At the DFT-PBEsol level, Ba2CaRu3O9 in R-3m shows a volume of 13.0 Å³ per atom.
At the DFT (LDA) level, tetragonal Ru₃IrNiAl₅ in P4mm, No. 99 (remark: doubtful: it includes the strain energy of another functional's geometry) shows a formation energy of -0.72 eV per atom.
At the WC level, TaNbAs2 in Pc (remark: doubtful: it includes the strain energy of another functional's geometry) shows a formation energy of -0.67 eV per atom.
At the DFT-PBEsol level, monoclinic HgAsP in C2, No. 5 shows a volume of 21.4 Å³ per atom.
According to HSE06+D3, trigonal Al₆TeSe₂S₃ in P3m1, No. 156 has a density of 3.052 g/cm³, a mean distance to the nearest neighbour of 2.412 Å, a lattice constant a of 3.698 Å, a lattice constant c of 24.97 Å and a mean distance from the Al site to its 4 nearest neighbours of 2.452 Å.
At the WC level, orthorhombic Ti₂PdCuGa₄ in Amm2, No. 38 (constrained to the Ti₂PdAuGa₄ lattice) shows a density of states within about 0.2 eV of the Fermi level of 0.690 states/eV per atom.
Experiment gives Nb3Au (Pm-3n) a volume of 17.56 Å³/atom (diffraction). According to DFT-r2SCAN, tetragonal Nb₃Au in P4/nmm, No. 129 has a volume of 17.9 Å³ per atom.
At the rVV10 level, cubic Hf₃AuN in Pm3̄m, No. 221 ((110) in-plane biaxial strain of +1%) shows a volume of 17.6 Å³ per atom.